Sr₃Al₂Se₆ (I4/mmm) by MACE-MPA-0 (machine-learned potential) (remark: without LO-TO splitting) => top zone-centre optical mode 375 cm-1
Sr₄OSe₃ (R-3m) by r2SCAN meta-GGA (remark: without LO-TO splitting) => top zone-centre optical mode 306 cm-1
AgHg₂GaTe₄ (I-42m), ε_biax = +2.4% in the (001) plane by DFT (PBEsol) (remark: without LO-TO splitting) => top zone-centre optical mode 190 cm-1
TaRhNiCu (I-4m2) by r2SCAN meta-GGA (remark: without LO-TO splitting) => top zone-centre optical mode 233 cm-1
In₂Se (indium(I) selenide) (P-3m1), ε_biax = -1% in the (11-20) plane by r2SCAN meta-GGA (remark: without LO-TO splitting) => top zone-centre optical mode 127 cm-1
CuIn (P6/mmm) by HSEsol (remark: without LO-TO splitting) => top zone-centre optical mode 218 cm-1
Li₂GeTe₃ (Imm2) by DFT (PBEsol) (remark: without LO-TO splitting) => top zone-centre optical mode 340 cm-1
CdBe3Te4 (Pmm2) by r2SCAN meta-GGA (remark: without LO-TO splitting) => top zone-centre optical mode 496 cm-1
HfPtGe2 (P4/nmm) by DFT-LDA (remark: without LO-TO splitting) => top zone-centre optical mode 220 cm-1
Ge₂BiSbS₅ (Cm), using the Ge₂BiSbSe₅ cell parameters by r2SCAN meta-GGA (remark: without LO-TO splitting) => top zone-centre optical mode 328 cm-1
ordered Cs₀.₅Rb₀.₅HS (Pm) by r2SCAN meta-GGA (remark: without LO-TO splitting) => top zone-centre optical mode 2661 cm-1
CuSn (P6/mmm) by PET-OMat-S (machine-learned potential) (remark: without LO-TO splitting) => top zone-centre optical mode 200 cm-1
Ti2Rh2SbAs (P-4m2) by HSE06 hybrid DFT (remark: without LO-TO splitting) => top zone-centre optical mode 297 cm-1
chalcopyrite silver indium telluride, ε_biax = -1.6% in the (100) plane by MACE-MPA-0 (machine-learned potential) (remark: without LO-TO splitting) => top zone-centre optical mode 155 cm-1; vs expt.: unstrained AgInTe2 (I-42d): highest zone-centre phonon = 168 cm⁻¹ (far-infrared reflectivity)
PdIn (Pm-3m), +0.8% uniaxial strain along [110] by SevenNet-l3i5 (machine-learned potential) (remark: without LO-TO splitting) => top zone-centre optical mode 126 cm-1
Ba₃Sr₃S₂Se₄ (C2) by r2SCAN meta-GGA (remark: without LO-TO splitting) => top zone-centre optical mode 200 cm-1
ordered Al₂Se₁.₅S₁.₅ (Cm) by r²SCAN+D3(BJ) (remark: without LO-TO splitting) => top zone-centre optical mode 513 cm-1
In₃Sn₂ (P-3m1) by HSE06 hybrid DFT (remark: without LO-TO splitting) => top zone-centre optical mode 122 cm-1
TaMoN (P4/nmm) by HSE06 hybrid DFT (remark: without LO-TO splitting) => top zone-centre optical mode 618 cm-1
ordered AuGaSe₁.₅S₀.₅ (Pm) by HSE06+D3 (remark: without LO-TO splitting) => top zone-centre optical mode 364 cm-1
SrPt4Ag (F-43m) by DFT (PBEsol) (remark: without LO-TO splitting) => top zone-centre optical mode 231 cm-1
Li₄BaAs₂ (R-3m) by SevenNet-0+D3(BJ) (machine-learned potential) (remark: without LO-TO splitting) => top zone-centre optical mode 368 cm-1
CdPb₃Te₄ (Pmm2) by HSE06 hybrid DFT (remark: without LO-TO splitting) => top zone-centre optical mode 120 cm-1
Na₃In₃SeS₅ (P31m), under 1.5 GPa by DFT (PBEsol) (remark: without LO-TO splitting) => top zone-centre optical mode 282 cm-1